[r²SCAN] Cu2CdSiO4 [C2/m, #12]: electron effective mass = 0.50 mₑ
[PBEsol] BaSr2Lu4O9 [R3, #146]: electron effective mass = 0.39 mₑ
[r²SCAN] SnSc4Te7 [P-3m1, #164]: electron effective mass = 0.73 mₑ
[PBEsol] CuAl3P2Te2 [P-4m2, #115]: electron effective mass = 0.39 mₑ
[GAM] RbAg2Cl3 [Immm, #71]: electron effective mass = 0.39 mₑ
[r2SCAN+rVV10] CaMnBr5Cl [P1]: electron effective mass = 0.99 mₑ
[LDA] RbAuICl [R3m, #160]: electron effective mass = 0.53 mₑ
[r²SCAN] ordered CdGe0.5Si0.5As2 [I-4, #82]: electron effective mass = 0.05 mₑ
[r2SCAN+D4] CuInSe2 [I-42m]: electron effective mass = 0.26 mₑ; vs experiment: CuInSe2 (chalcopyrite, I-42d): electron mass 0.08 m_e (Shubnikov-de Haas effect)
[SCAN] ordered In0.25Al0.75Sb [P-4m2, #115]: electron effective mass = 0.15 mₑ
[r²SCAN] CaAgI2Br [C2, #5]: electron effective mass = 0.32 mₑ
[r2SCAN+SOC] Ge2NiCl6 [P-3, #147]: electron effective mass = 3.13 mₑ